LDA run on Br4LaLi (R-3m) finished: computed band gap = 1.79 eV
PBE run on NbO4V (Cmmm), +1% isotropic strain within the (001) plane finished: computed band gap = 0.00 eV
HSE06@PBE run on CdSe2Te2Zn3 (Pm), +1.2% isotropic strain within the (001) plane finished: computed band gap = 1.36 eV
vdW-DF-C09 run on MoS6TaW, sheet finished: computed band gap = 0.00 eV
HSE03 run on cadmium thiogallate (CdGa2S4) finished: computed band gap = 2.98 eV; vs experiment: band gap = 3.44 eV (defect chalcopyrite, 298 K)
WC+SOC run on TaVMo (P3m1) finished: computed band gap = 0.00 eV
HSE06 run on GeSb4SnTe8 (R-3m) finished: computed band gap = 0.38 eV
PBE0 run on rutile O2Ti finished: computed band gap = 4.08 eV; vs experiment: band gap = 3.0 eV (rutile)
r2SCAN run on HfO8Zr3 (Immm) finished: computed band gap = 4.19 eV
HSE06 run on HfN4Ti3 (Pm-3m) finished: computed band gap = 0.00 eV
r2SCANh run on vacancy-ordered double perovskite Cs2SnCl6 (Fm-3m), +2.4% biaxial strain in the (001) plane, other dimensions held finished: computed band gap = 4.01 eV; vs experiment: unstrained Cs2SnCl6 (Fm-3m): optical gap = 4.89 eV (powder, diffuse reflectance)
PBEsol run on GeSiTi2 (Pmmm), +2.4% isotropic strain within the (100) plane finished: computed band gap = 0.00 eV